Computed values

formula & symmetry & functional & remark & net moment [μB per atom] & measured \\
\hline
molybdenum ruthenium arsenide (MoRuAs$_2$) & Pmn2$_1$ & r²SCAN & - & 0.00 & - \\
VFe intermetallic & P4mm & r²SCAN & - & 0.00 & VFe (Pm-3m): net moment = 0.41 μB/atom (roughly) \\
cesium aluminum telluride (CsAlTe$_2$) & I4/mcm & r2SCAN+rVV10 & - & 0.00 & - \\
scandium bromide (ScBr$_3$) & C2/c & r2SCAN+rVV10 & - & 0.00 & - \\
CrTi2MoO8 & Imm2 & PBE & - & 0.00 & - \\
plutonium platinum silicide (Pu$_2$Pt$_3$Si$_5$) & Ibam & r²SCAN & - & 0.00 & - \\
NiSbO$_4$ & P2/c & r2SCAN+U & the magnetic order is undecided & 0.00 & - \\
CuScSnSe3 & Ama2 & r²SCAN & - & 0.00 & - \\